[MACE-MPA-0+D3(BJ) (machine-learned potential)] tantalum niobium cobalt germanide Ta3NbCo4Ge4 [P-43m, #215], -0.5% [110] uniaxial strain: volume = 15 Å³/atom
[revM11] BeCd2Se3 [P3m1]: calculated smallest direct gap = 6.299 eV
[DFT (PBEsol)] intermetallic SrAgPd2Ga [I-4m2, #119]: lowest optical phonon at the zone centre (negative if imaginary) = 52.43 cm⁻¹, resistivity from phonons at 300 K (in the basal plane) = 20.50 μΩ cm, resistivity from phonons at 300 K (along c) = 64.29 μΩ cm, electron-phonon coupling constant λ = 0.371, electrons' mean free path at 300 K = 7.434 nm
[DFT (r2SCAN)] Sr2NaLaIr [P4/mmm]: resistivity times mean free path, ρλ (along c) = 30.14 10⁻¹⁶ Ω m²
[rVV10] SO2 [Aea2]: volume = 17 Å³/atom; vs lab value: volume 18.45 Å³/atom (143 K, diffraction)
[G0W0+BSE] Si2CN4 [Aea2, #41], +1.5% shear, axes [001] and [100]: binding energy of the lowest direct exciton = 1.551 eV, refractive index at 589 nm with excitons = 1.850
[DFT (r2SCAN)] yttrium aluminum nitride Y4Al3N7 [R3m, #160]: mean electron mass = 0.34 m_e
[DFT-LDA] CaMg2H6 [P4/mmm], +1.6% biaxial strain in the (110) plane (remark: without LO-TO splitting): top optical phonon = 1684 cm-1